Simulation summary

With r2SCAN+rVV10, we obtain for P_Se (site 1 of 3) in triclinic Rb₂Sb₂SSe₃ [P1] (1/12 substitution) a calculated widest gap near the Fermi level of 1.148 eV and a calculated gap between filled and empty levels of 0.511 eV.
Calculations on Rb6Zn3PTe5 [P1] (middle pair) with hybrid DFT (HSE06) yield a calculated widest gap near the Fermi level of 1.250 eV, a calculated gap between filled and empty levels of 1.210 eV, a net spin moment of the cell of 2 μB, a largest spin moment on one atom of 0.473 μB and an interaction energy of the pair (negative for attraction) of 0.003 eV.
Calculations on neutral Vac_Ir in rhombohedral KIrS₂ [R3̄m] (28-atom supercell) with mTASK yield a calculated widest gap near the Fermi level of 1.585 eV and a calculated gap between filled and empty levels of 0.234 eV.
Calculations on tetragonal YSc₂In₃N₆ [P4mm] with r2SCAN0 yield a calculated widest gap near the Fermi level of 2.453 eV and a calculated gap between filled and empty levels of 2.453 eV.
With HSE06+D3(BJ), we obtain for neutral Vac_Sb (site 1 of 3) in monoclinic ScSb₃Se₆ [Cm] (30-atom supercell) a calculated widest gap near the Fermi level of 0.603 eV and a calculated gap between filled and empty levels of 0.000 eV.
Calculations on orthorhombic AgCNS [Pnnm] with HSE12s yield a calculated widest gap near the Fermi level of 3.578 eV and a calculated gap between filled and empty levels of 3.578 eV. As measured, AgCNS (C2/c) has a band gap of 3.4 eV (powder, nanostructure, diffuse reflectance).
With hybrid DFT (HSE06), we obtain for Cd_Zn (site 1 of 3) in rhombohedral Sc₂Zn₃O₆ [R3m] (1/9 substitution) a calculated widest gap near the Fermi level of 3.671 eV and a calculated gap between filled and empty levels of 3.671 eV.
Calculations on N_P in tetragonal GaP [P4₂/mnm] (1/16 substitution) with hybrid DFT (HSE06) yield a calculated widest gap near the Fermi level of 1.742 eV and a calculated gap between filled and empty levels of 1.742 eV. When GaP (F-43m) is measured, the band gap is 2.25 eV (p-type).